HTT La2NiO4: theory against experiment

### Lattice constant c
| source | value | notes |
|---|---|---|
| measured | 12.652 Å | K2MgF4 type |
| measured | 12.683 Å | diffraction |
| PBEsol | 12.66 Å | calculated |
| r²SCAN | 12.49 Å | calculated |
| PBE | 12.86 Å | calculated |
| HSE06 | 12.46 Å | calculated |

### Lattice constant a
| source | value | notes |
|---|---|---|
| measured | 3.855 Å | K2MgF4 type |
| measured | 3.862 Å | K2NiF4 type |
| measured | 3.869 Å | Ruddlesden-Popper type |
| PBEsol | 3.913 Å | calculated |
| HSE06 | 5.482 Å | calculated |
| PBE | 3.831 Å | calculated |
| r²SCAN | 3.885 Å | calculated |

### Band gap
| source | value | notes |
|---|---|---|
| measured | 4.0 eV | K2NiF4 type |
| r²SCAN | 1.12 eV | calculated |
| r²SCAN+rVV10 | 1.15 eV | calculated |
| r²SCAN+U | 1.73 eV | calculated |
| LDA | 0.00 eV | calculated |
| PBEsol | 0.00 eV | calculated |
| rVV10 | 0.00 eV | calculated |
| PBE | 0.00 eV | calculated |
| GW (G₀W₀@r²SCAN) | 2.03 eV | calculated |
| PBE+U | 1.94 eV | calculated |
| revTPSS | 0.00 eV | calculated |
| HISS | 3.25 eV | calculated |
| SCAN | 0.00 eV | calculated |
| HSE06 | 2.62 eV | calculated |
| r²SCAN0 | 3.80 eV | calculated |

### Volume
| source | value | notes |
|---|---|---|
| measured | 13.61 Å³/atom | diffraction |
| PBEsol | 13.84 Å³/atom | calculated |
| SevenNet-l3i5 (machine-learned potential) | 13.73 Å³/atom | calculated |
| HSE06 | 13.37 Å³/atom | calculated |
| r²SCAN+U+rVV10 | 13.36 Å³/atom | calculated |
| GAM | 14.01 Å³/atom | calculated |
| r²SCAN+rVV10 | 13.27 Å³/atom | calculated |
| MACE-MPA-0 (machine-learned potential) | 14.96 Å³/atom | calculated |
| r²SCAN | 13.41 Å³/atom | calculated |
| r²SCAN+U | 13.5 Å³/atom | calculated |
| PET-OMat-S (machine-learned potential) | 13.71 Å³/atom | calculated |
| PBE+U | 13.85 Å³/atom | calculated |
| HISS | 13.32 Å³/atom | calculated |
| CHGNet 0.3.0 (machine-learned potential) | 14.51 Å³/atom | calculated |
| PBE | 14.55 Å³/atom | calculated |